Formula; Space group; Case; Method; Remark; Mean atomic volume [Å3/atom]; measured
rhombohedral CaPY2; R-3m, No. 166; -; MACE-MPA-0 (machine-learned potential); -; 31.3; -
tetragonal Ga3La2Sr; P4/mmm, No. 123; -; vdW-DF3-opt1; -; 26.5; -
hexagonal Pd2Si; P-62m, No. 189; -; PET-OMat-S (machine-learned potential); -; 14.4; volume = 13.94 Å³/atom (diffraction)
theta-Al2O3; -; -1.5% uniaxial deformation along [010]; SevenNet-0 (machine-learned potential); -; 9.6; unstrained Al2O3 (C2/m): volume = 9.37 Å³/atom (diffraction)
tetragonal Al2GaIn2Sb5; I-4m2, No. 119; -; DFT-PBEsol; -; 31.1; -
tetragonal AuIn2Ti; P4/mmm, No. 123; -; DFT-PBEsol; -; 18.7; -
rhombohedral CoNiPt2Si2; R3m, No. 160; (0001) biaxial strain, ε = -0.75%; SevenNet-0 (machine-learned potential); doubtful: it relaxed to a cell whose proportions differ from the given one's by over 8%; 13.9; -
TaNbSi3C5; P3m1; at 6 GPa; mBEEF; -; 11.5; -
InBN2; P-4m2; at 1.5 GPa; DFT-PBEsol; -; 9.8; -
MnP-type NiSi; Pnma; +0.75% uniaxial strain along [010]; DFT-PBEsol; -; 11.8; unstrained NiSi (Pnma): volume = 12.09 Å³/atom (diffraction)
Zr2PbGeS6Se2; Cm; +1% biaxial strain in the (100) plane; rVV10; -; 24.5; -
tetragonal Bi2Na2O2SSe; P4mm, No. 99; +0.75% uniaxial deformation along [001]; PET-OMAD-S+D3(BJ) (machine-learned potential); -; 18.1; -